Calculations on C4N6 in Cmce (at 6 GPa) with HSE06+D3(BJ) yield a theoretical Eg of 2.7 eV. Calculations on HfNiBi in F-43m (-3% (110) biaxial strain) with PBEsol yield an atomic volume of 19 Å³/atom. With r2SCAN, we obtain for YRuAl2 in Cmcm (in the YCoAl2 lattice) a mean nearest-neighbor separation of 2.576 Å and a Ru-site bond length averaged over the 9 nearest neighbours of 2.655 Å. With r2SCAN, we obtain for SrCaSi4 in P-3m1 a room-temperature resistivity of 24 μΩ cm. With HSE06, we obtain for InLaPt2Al2 in P-3m1 (remark: without LO-TO splitting) a highest phonon wavenumber at q = 0 (without LO–TO splitting) of 309 cm⁻¹. With PET-OMAD-S (machine-learned potential), we obtain for BaMg4Ga2Sn in P4/mmm an elastic stiffness coefficient c44 of 32.39 GPa, a νH of 0.227, a polycrystalline longitudinal elastic wave velocity vl of 4.277 km s⁻¹, a vt (polycrystal) of 2.541 km s⁻¹ and a θD^el of 285.6 K. Calculations on BaAu2SiTe3Se in P1 ([100] axis strained uniaxially by +0.8%) with r2SCAN yield a minimum optical phonon frequency ω_min at the Γ point (imaginary modes negative) of 18.72 cm⁻¹. With HSE06, we obtain for SrTiF6 in R-3m (-2.25% (0001) biaxial strain) a theoretical minimum direct energy gap of 6.646 eV. Calculations on SrMg2La in P4/mmm with PBEsol yield an elastic stiffness coefficient c33 of 43.58 GPa, an elastic stiffness coefficient c44 of 26.64 GPa, a ħω_p (directional average) of 2.977 eV, an in-plane Drude plasma frequency of 3.259 eV, a ħω_p,c of 2.314 eV and a direction-averaged ρλ of 21.05 10⁻¹⁶ Ω m². Calculations on orthorhombic LaScO3 (-0.8% (001) biaxial strain) with GW (G0W0@HSE06) yield a theoretical minimum direct energy gap of 6.792 eV. In the lab, unstrained LaScO3 (Pnma) shows a band gap of 6.0 eV (onset of optical conductivity). With HSE06, we obtain for Zn2CdHgS3Se in Amm2 (+2.25% (100) biaxial strain) a maximum distance from Hg to its first-shell neighbors of 2.595 Å and an ε⊥ (normal to the (100) plane) of -1.799 %. With HSE06, we obtain for BeCdSeTe in Pmm2 (+0.5% biaxial strain in the (100) plane) a theoretical Eg of 1.8 eV.